## tetragonal KBa4Sb3O [I4/mcm], O_{i}^0 center, 36-atom supercell, referenced to the pure elements
PBE results
defect formation enthalpy ΔH_f: -2.26 eV

## TaRuNiAl [P4mm], (110) surface, 6.3 Å film
PBEsol results
work function φ: 4.57 eV

## MgO [Fm-3m], (001) surface, 17.0 Å film
LDA (VWN) results
calculated band-gap energy: 3.69 eV
experiment: bulk MgO (Fm-3m): band gap = 7.83 eV

## TiSiO4 [Cmmm], (100) surface, 12.6 Å film
SevenNet-l3i5 (machine-learned potential) results
E_surf: 0.61 J/m^2

## Ni2In3, (0001) slab, thickness: approx. 11 Å
PBEsol+SOC results
calculated band-gap energy: 0.00 eV

## tetragonal YMnSi (100) surface [P4/nmm], 7.8-Å-thick slab
SevenNet-l3i5 (machine-learned potential) results
E_surf: 1.58 J/m^2

## rhombohedral ordered Mg0.4Hg0.2Zn0.4Te (11-20) surface [R3m], 6.8-Å-thick slab
RPBE results
ionisation energy: 5.26 eV

## monoclinic YCI [C2/m], isolated sheet, 2-layer slab
PBE+D3(BJ) results
energy of cleavage: 0.28 J/m^2

## PbGeSi6C6Sn2 [Pm], sheet, 1 layer
r²SCAN+SOC results
D(E) averaged from about 0.2 eV below to about 0.2 eV above E_F: 0.146 states/eV per atom

## breithauptite (NiSb) [P63/mmc], (11-20) surface, 5.9 Å film
r²SCAN results
E_surf: 1.11 J/m^2

## AgPt [P4/mmm]
PBE results
remark: doubtful: the cell and its end members may not have kept one structure
mixing energy relative to Pt and Ag in the Fm-3m structure: 51.85 meV atom⁻¹

## CsRb3H4 [Pm-3m]
SCAN results
electron effective mass m*: 0.48 m₀

## hexagonal CaHgAs [P-62m]
PBE+D3 results
D(E) averaged from about 0.4 eV below to about 0.4 eV above E_F: 0.394 states/eV per atom

## trigonal Ta2N [P-31m], v_{N}^0 center (site 2 of 2), 27-atom host supercell, Ta-rich regime
PBE results
defect formation enthalpy ΔH_f: 0.40 eV

## Ag2CuSn [Pmn21], (100) surface, 4.6 Å film
PBEsol results
mean distance to the closest neighbouring atom: 2.742 Å
film thickness (nucleus to nucleus): 2.524 Å
minimum interatomic distance: 2.724 Å

## orthorhombic GeS, isolated sheet, 2-layer slab
HSE06@PBE results
calculated E_g (direct): 2.114 eV
experiment: bulk GeS (Pnma): smallest direct gap = 1.59 eV (single crystal, 295 K, photoreflectance)

## orthorhombic ordered Zr0.5Ti0.5S2 [P21212]
LDA results
remark: doubtful: it includes the strain energy of another functional's geometry
formation energy from the elements: -1.45 eV/atom

## AlAs, (001) slab, approximately 8 Å thick, with In on the outermost Al sites
PBEsol results
D(E) averaged from about 0.2 eV below to about 0.2 eV above E_F: 0.406 states/eV per atom

## monoclinic PtNiGe2 [P21/m]
PBE results
D(E) averaged from about 0.2 eV below to about 0.2 eV above E_F: 0.380 states/eV per atom

## monoclinic ordered Sb2S1.5Te1.5 [C2/m], isolated sheet, 1-layer slab
r²SCAN+D3(BJ) results
calculated band-gap energy: 0.84 eV

## In3GaSe4 [I-42m]
r²SCAN results
formation energy from the elements: -0.57 eV/atom

## monoclinic ordered W0.5Mo0.5SSe [Pm]
r²SCAN+D3(BJ) results
length of lattice vector a: 5.596 Å
unit-cell parameter b: 3.233 Å
c-axis length: 12.74 Å

## CdCl2-type NiCl2, isolated sheet, 1-layer slab
PBE+D2 results
maximum spin magnetic moment on a single atom: 1.471 Bohr magnetons

## MgZnSe2 [R3m], (11-20) surface, 16.6 Å film
PBEsol results
remark: doubtful: it includes the strain energy of another functional's geometry
E_surf: 0.43 J/m^2